| Formula | Space group | Case | Theory | Remark | Result | observed |
|---|---|---|---|---|---|---|
| Pb3 Se1 Te2 (010) | No. 59 | thickness t = 9.5 Å | r2SCAN | - | calculated minimum direct band gap 1.177 eV | - |
| Li | No. 229 | - | AM05 | - | volume per atom 20.9 Å3/atom | volume 21.05 Å³/atom (20 K, diffraction) |
| Ru6 Ti5 W1 (001) | No. 71 | thickness t = 19.4 Å | PBEsol | - | surface energy 2.59 J/m2 | - |
| LaGaSe2 | Pmc21 | (110) surface, 10.2 Å film | HSE06 | - | surface energy 0.64 J/m2 | - |
| ZnTe | Pmmn | (010) surface, 6.6 Å film | PBEsol | - | conduction band minimum below the vacuum level 3.84 eV | ZnTe (cubic, F-43m): electron affinity 3.5 eV |
| RhAl3 | P42/mnm | Ir substituting for Rh, 1 in 8 | HSE06 | - | energy of substitution 0.14 eV | - |
| Ag1 B1 O4 Zn2 | No. 121 | - | PBEsol | doubtful | average high-frequency dielectric constant 4.881; static refractive index n(0) averaged over directions 2.209 | - |
| Mg1 S3 Te3 Zn5 | No. 156 | Zn_Te^{×} defect (site 1 of 3), 36-atom supercell | HSE06 | - | calculated widest gap in the density of states around E_F 0.470 eV; calculated E_LUMO − E_HOMO 0.470 eV | - |
| Au4 Mg1 Ti1 | No. 123 | - | PBEsol | - | volume per atom 16.8 Å3/atom | - |
| monoclinic wolframite ScNbO4 (010) | - | thickness t = 5.7 Å | PBEsol | doubtful: the cells may differ in a second way, such as a distortion that only some of them made, so their differences needn't come from the stated change | surface energy 0.83 J/m2 | - |
| Ir5 Mn1 Sn6 | No. 189 | two solute atoms near each other | MS2 | - | D(E) averaged from about 0.4 eV below to about 0.4 eV above E_F 0.491 states/eV per atom; spin polarisation near the Fermi level -11.97 %; total spin moment per cell 7.342 μB; largest atomic spin magnetic moment 3.745 μB | - |
| C1 Cr2 La1 Si2 | No. 123 | O_i^{×} defect, 24-atom supercell | r2SCAN | - | spin polarisation near the Fermi level -6.55 %; total spin moment per cell 11.01 μB | - |
| Pd7 Pt3 | No. 2 | Ag_Pd defect (site 1 of 4), 1/21 substitution | r²SCAN+SOC | doubtful: it includes the strain energy of another functional's geometry | energy of substitution 0.06 eV | - |
| Bi1 Ga2 O8 Sb1 | No. 65 | Ga_Bi^{×} defect, 48-atom supercell | HISS | - | calculated E_LUMO − E_HOMO 2.778 eV; total spin moment per cell 2 μB; largest atomic spin magnetic moment 0.847 μB | - |
| Co2 Ir1 Nb1 | No. 123 | Mn_Co defect, 1/16 substitution | PBEsol | - | D(E) averaged from about 0.4 eV below to about 0.4 eV above E_F 0.883 states/eV per atom; spin polarisation near the Fermi level -0.78 %; total spin moment per cell 1.103 μB; largest atomic spin magnetic moment 1.621 μB | - |
| Hf1 Nb1 Si6 Ti1 | No. 8 | V_Si^{×} defect (next to 4 Hf, 4 Si and 1 Ti), 36-atom supercell | PBEsol | - | D(E) averaged from about 0.4 eV below to about 0.4 eV above E_F 0.611 states/eV per atom | - |
| Nb1 Ru2 V1 | No. 123 | Ru_V^{×} defect, supercell size: 32 atoms, reference: pure elements | HSE06 | doubtful: it includes the strain energy of another functional's geometry | defect formation enthalpy ΔH_f 2.71 eV | - |
| Mg1 O7 Zn6 | No. 44 | V_Zn^{×} defect (site 2 of 3), supercell size: 28 atoms, reference: pure elements | r²SCAN+rVV10 | - | defect formation enthalpy ΔH_f 6.24 eV | - |
| K1 Na2 Se4 V1 (100) | No. 121 | thickness t = 3.7 Å | BEEF-vdW | doubtful: it includes the strain energy of another functional's geometry | surface energy 0.27 J/m2 | - |
| CaIrSn | P31m | In substituting for Sn, 1 in 9 | HSE06 | - | D(E) averaged from about 0.4 eV below to about 0.4 eV above E_F 0.365 states/eV per atom | - |
| Nd1 O4 Sc1 | No. 8 | - | r2SCAN | - | volume per atom 12.4 Å3/atom | - |
| Cr1 V11 (010) | No. 65 | thickness t = 18.8 Å | HSE06 | - | E_vac − E_F 4.98 eV | - |
| Ca9 In4 (101) | No. 87 | thickness t = 14.7 Å | PBEsol | - | surface energy 0.66 J/m2 | - |
| NbCo4Al5 | P4/mmm | (110) surface, 6.0 Å film | MS1 | - | E_vac − E_F 4.60 eV | - |
| Ag | Fm-3m | Pt substituting for Ag, 12.5% Pt | r2SCAN | - | D(E) averaged from about 0.4 eV below to about 0.4 eV above E_F 0.245 states/eV per atom | - |
| Ba2 Bi1 Cu3 O6 (101) | No. 123 | thickness t = 11.0 Å | r²SCAN+rVV10 | - | E_vac − E_F 3.45 eV | - |
| Rh3 Sn4 (11-20) | No. 166 | thickness t = 10.2 Å | r²SCAN+rVV10 | - | surface energy 1.43 J/m2 | - |
| LaPtNi2Pd2 | Cmmm | - | r²SCAN+rVV10 | - | D(E) averaged from about 0.4 eV below to about 0.4 eV above E_F 0.885 states/eV per atom; alloy formation enthalpy from the Cmmm parent compounds LaPtPd4 and LaPtNi4 30.69 meV per atom | - |
| Cu1 Ni5 | No. 123 | - | PBEsol | - | magnetic moment 0.47 μB per atom | - |
| Hf3Zr2C2N3 | C2/m | Sn substituting for Zr, 1 in 6 | PBEsol | - | D(E) averaged from about 0.4 eV below to about 0.4 eV above E_F 0.242 states/eV per atom | - |
| Hg2 S1 Se2 Sn4 Te3 | No. 6 | - | HSE06 | - | formation energy from the elements -0.29 eV/atom | - |
| Al2 Nb1 Rh1 (110) | No. 123 | thickness t = 4.1 Å | r2SCAN | - | ⟨d_NN⟩ 2.562 Å; distance between the top and bottom atomic planes of the slab 2.152 Å; shortest nearest-neighbor distance 2.510 Å | - |